Al4P3As (Pm), -0.75% biaxial strain in the (100) plane / DFT-PBEsol / hole effective mass (harmonic mean over directions) 0.444 m0 / strain-induced change in total energy 1.255 meV per atom / direction-averaged in-plane stress σ$_{ip}$ (positive for tension) -1.231 GPa
TaW2 (Fmmm), +1.5% biaxial strain in the (001) plane / SevenNet-0 (machine-learned potential) / average volume per atom 17.0 A^3/atom
cubic ZrN / DFT-PBE (remark: doubtful) / mean nearest-neighbor separation 2.300 Å
In$_2$O (Pn$\bar{3}$m, #224) / PBEsol+SOC (remark: without LO-TO splitting) / ω$_{max}$(Γ) 315 cm^-1
LuRe$_4$Al$_8$ (I4/mmm, #139), at 4 GPa / DFT-PBE / DOS within ~0.4 eV of E$_F$ 0.363 states/eV per atom
cubic perovskite RbCdCl$_3$ / DFT-PBE / calculated E$_g$^dir 2.347 eV
Pr$_2$VCrO$_6$ (P4/mmm, #123) / DFT-PBE / average volume per atom 11.6 A^3/atom
RhRu2Ag (P3m1) / PET-OMat-S (machine-learned potential) / average volume per atom 14.8 A^3/atom
HfWO$_4$ (P4/mmm, #123) / DFT-r2SCAN / volumetric mass density 11.49 g/cc / mean nearest-neighbor separation 2.140 Å / a 3.552 Å / c lattice constant 4.885 Å / average of the 4 shortest interatomic distances from the W site 2.133 Å
MnFe$_3$ (Pm$\bar{3}$m, #221), +1.5% biaxial strain in the (001) plane, other dimensions held / DFT-r2SCAN (remark: doubtful) / DOS within ~0.2 eV of E$_F$ 1.532 states/eV per atom / mean magnitude of the group velocity on the Fermi surface 2.806 10⁵ m/s
Al$_2$NP (P3m1, #156) / DFT-PBE / softest optical mode frequency at q = 0 (negative if unstable) 144.1 cm^-1
GeSn3O8 (C2/m) / DFT-PBEsol / bulk modulus B 197 GPa
NaMoO$_3$ (R$\bar{3}$c, #167), +1% biaxial strain in the (0001) plane / DFT-PBEsol / DOS within ~0.2 eV of E$_F$ 0.214 states/eV per atom
Zr2NbN3 (Immm), on the lattice of Ti2NbN3 / DFT-PBE / mean nearest-neighbor separation 2.147 Å / average of the 6 shortest interatomic distances from the Zr site 2.157 Å
LiBiZr$_2$Se$_6$ (Pmm2, #25), at 2 GPa / HSE06@PBE / calculated band-gap energy 1.18 eV
AlPO$_4$ (I$\bar{4}$, #82) / vdW-DF-cx / calculated E$_g$^dir 5.901 eV
D023 ZrAl3 (I4/mmm), at 2 GPa / EAM (force field) / average volume per atom 17.9 A^3/atom; vs experiment: ZrAl3 (I4/mmm) at ambient pressure: volume 17.26 Å³/atom (diffraction)
ordered SrZr$_{0.5}$Ti$_{0.5}$O$_3$ (P4/mmm, #123), at 4 GPa / DFT-PBEsol / (V − V$_0$)/V$_0$ -2.199 %
Ta6WB7 (C2/m), on the lattice of Ta6WC7 / SCAN / DOS within ~0.4 eV of E$_F$ 0.197 states/eV per atom
Sn2Re2S7Se (P3m1) / PBE+D3(BJ) / DOS within ~0.4 eV of E$_F$ 0.349 states/eV per atom
ordered PbS$_{0.5}$Se$_{0.5}$ (Pmmn, #59), at 1.5 GPa / rVV10 / volumetric mass density 7.751 g/cc / mean nearest-neighbor separation 2.996 Å / shortest Pb–X distance (X any atom) 2.969 Å
Ge$_2$ZrSnO$_6$ (R3m, #160) / MACE-MPA-0+D3(BJ) (machine-learned potential) / E$_{form}$ -2.06 eV/atom
EuBi$_3$ (P4/mmm, #123), +0.75% biaxial strain in the (001) plane / DFT-r2SCAN / magnetization M 0.00 μB per atom
Cu$_2$ZnSnS$_4$ (I$\bar{4}$, #82) / PBE+D3 / E$_{form}$ -0.54 eV/atom; vs experiment: formation enthalpy -467.6 kJ/mol